crystal  space group  case  theory  remark  result  lab value
Ba3Sn2TiO9  P4/mmm  -0.8% (100) biaxial strain  rigid-ion Morse (force field)  -  volume 13.5 Å³/atom  -
Pt3Cd3Ga2  Pmm2  +1.6% uniaxial strain along [001], other dimensions held  DFT (PBE)  -  density of states within about 0.2 eV of the Fermi level 0.333 states/eV per atom; energy relative to the unstrained cell 1.244 meV/atom; uniaxial stress, positive in tension 1.472 GPa  -
HfSi7C8  P3m1  -  DFT-LDA  -  energy of formation -0.18 eV/atom  -
bct tin  I4/mmm  initial structure: I4/mmm  MACE-MPA-0 (machine-learned potential)  -  energy relative to the β-tin structure 33.42 meV/atom  -
Au2Se3  Fdd2  -  SevenNet-l3i5 (machine-learned potential)  -  energy of formation -0.03 eV/atom  -
GeSi2O6  C2  lattice parameters set to SnSi2O6 values  PBE0  -  calculated smallest direct gap 7.029 eV  -
Sc2Nb2CN3  R-3m  -2% (0001) biaxial strain  PET-MAD-S 1.6 (machine-learned potential)  -  volume 11.0 Å³/atom  -
CuIn  Pm-3m  -  DFT (PBE)  -  density of states within about 0.2 eV of the Fermi level 0.396 states/eV per atom; energy relative to the P3m1 structure -65.33 meV/atom  -
In2NSb  R3m  -  DFT (PBE)  -  density of states within about 0.2 eV of the Fermi level 0.346 states/eV per atom; Drude plasma energy (mean over directions) 3.652 eV; Drude plasma energy (in the basal plane) 4.077 eV; resistivity times mean free path, ρλ (mean over directions) 23.33 10⁻¹⁶ Ω m²; resistivity times mean free path, ρλ (in the basal plane) 19.66 10⁻¹⁶ Ω m²  -
NiSnNb2O8  C2/m  -0.5% biaxial strain in the (001) plane  DFT (PBE)  doubtful  mean electron mass 5.55 m_e  -
Au  Fm-3m  at 2.5 GPa  DFT (PBEsol)  -  volume 16.8 Å³/atom  Au (Fm-3m) at ambient pressure: volume = 16.88 Å³/atom (293 K, diffraction)
Cs2BaSnBr5Cl  Amm2  -  DFT (PBEsol)  -  hole mass (harmonic mean over directions) 0.337 m_e  -